DFT results

AlNbRu2 (space group P4/mmm); DFT (LDA); volume per atom: 14.1 A^3/atom [experimental value: AlNbRu2 (Fm-3m): volume 14.43 Å³/atom (diffraction)]